Computed values

We ran r2SCAN+U on NiOsO3(OH) (Cc, monoclinic) and found that its volume per atom is 9.3 Å^3/atom.
When Li6Ca3(BO3)4 (P312) is calculated with r²SCAN, the volume per atom is 10.3 Å^3/atom.
When Mn4NBr5 (I-4, tetragonal) is calculated with r2SCAN+U+rVV10, the volume per atom is 26.8 Å^3/atom.
We ran optB86b-vdW on Rb2MgSbI (P4/nmm, tetragonal) and found that its volume per atom is 39.2 Å^3/atom.
When the manganese titanium oxide MnTiO4 (Pmn2_1, orthorhombic) is calculated with r²SCAN, the volume per atom is 9.8 Å^3/atom.
When SrBiO2Br (Cmcm, orthorhombic) is calculated with GGA-PBE, the volume per atom is 22.1 Å^3/atom. Experimentally, SrBiO2Br (Cmcm) has a volume of 20.88 Å³/atom (diffraction).
When (C2H6SBr)2(TeBr6) (P2_1/c, monoclinic) is calculated with r2SCAN+D4, the volume per atom is 19.2 Å^3/atom.
When the calcium tin chloride CaSn2Cl6 (Amm2, orthorhombic) is calculated with r²SCAN, the volume per atom is 26.3 Å^3/atom.
When SiPN3 (Cc, monoclinic) is calculated with DFT-LDA, the volume per atom is 11.1 Å^3/atom.
We ran r²SCAN on the lithium manganese nitride Li2MnN2 (I-42d, tetragonal) and found that its volume per atom is 10.1 Å^3/atom.
When ThCN (C2/m) is calculated with HSE, the volume per atom is 16.8 Å^3/atom.
We ran GGA-PBE on the niobium manganese phosphide NbMnP (Pnma, orthorhombic) and found that its volume per atom is 13.2 Å^3/atom.
We ran r2SCAN+U on the potassium cobalt iron oxide K2CoFe2O6 (C222, orthorhombic) and found that its volume per atom is 17.1 Å^3/atom.
When the yttrium iron gallium carbide YFe2GaC (Cmcm, orthorhombic) is calculated with r²SCAN, the volume per atom is 14.3 Å^3/atom.
We ran GGA-PBE on Ti6AlSn intermetallic (P-6m2, hexagonal) and found that its volume per atom is 17.4 Å^3/atom.
We ran r2SCAN+U on the lithium iron chromium oxide Li10Fe5Cr7O26 (P1, triclinic) and found that its volume per atom is 10.5 Å^3/atom.